Simulation summary

Measurements on Si0.5Ge0.5 (diamond-type random alloy, Fd-3m) find a highest zone-centre phonon of 490 cm⁻¹ (film, 300 K, Raman scattering). With Tersoff (force field), we obtain for ordered Si<sub>0.5</sub>Ge<sub>0.5</sub> (space group Pmma, #51) (at 6 GPa) (remark: without LO-TO splitting) an ω<sub>max</sub>(Γ) of 557 cm⁻¹.

With PET-OMat-S (machine-learned potential), we obtain for CdCu<sub>2</sub>MgO<sub>4</sub> (space group R3m, #160) (remark: without LO-TO splitting) an ω<sub>max</sub>(Γ) of 521 cm⁻¹.